ordered Mo0.75W0.25Se2 (Imm2); r2SCAN+rVV10; E_form: -0.72 eV atom⁻¹
ordered Sn0.4Ge0.3Si0.3 (R3m), +1.8% shear deformation between [11-20] and [0001]; PBE; N(E) within ~0.2 eV of EF: 0.101 states/eV per atom; energy difference ΔE with respect to the unstrained lattice: 0.784 meV atom⁻¹; shearing stress: 0.501 GPa
beta-CuGaO2; PBEsol (remark: without LO-TO splitting); highest optical phonon frequency at Γ: 678 cm-1 [experimental value: CuGaO2 (rhombohedral delafossite, R-3m): highest zone-centre phonon 729 cm⁻¹ (Raman spectroscopy)]
AsPtSr (P63/mmc), -1.2% [1-100] uniaxial strain; PBE; a-axis length: 4.264 angstrom; c-axis length: 9.123 angstrom; ρ: 8.194 g cm⁻³; mean nearest-neighbour (NN) spacing: 2.757 angstrom; shortest As–neighbor distance in the first coordination shell: 2.467 angstrom; longest As–X distance (X = first-shell neighbor): 2.476 angstrom [experimental value: unstrained AsPtSr (modified Ni2In type, P63/mmc): a = 4.246, c = 8.967 Å]